DFT results

Calculations on InAl3NAs3 (Cm) with PBEsol yield a cell length a of 7.779 Å, a b lattice parameter of 7.720 Å and a c lattice constant of 6.560 Å. Calculations on a sheet of ScInSe3 (P3m1) (2 layers) with PBE+D3(BJ) yield an average nearest-neighbour interatomic distance of 2.588 Å, an out-of-plane distance between the outermost atoms of 16.36 Å and a mean interlayer d-spacing of 9.676 Å. With GFN1-xTB (tight binding), we obtain for a Hf_Zr center in ZrMoS4 (Pmmn) (1 out of 4) (remark: doubtful: it relaxed to a cell whose proportions differ from the given one's by over 8%) an electronic DOS in a window of about ±0.4 eV centered on the Fermi energy of 0.568 states/eV per atom. Calculations on a freestanding sheet of TiS2 (P-3m1) (3 ML) with WC yield a calculated Eg of 0.00 eV. When TiS2 (P-3m1) is measured, the band gap is 1.0 eV (film, 1 layer, ARPES).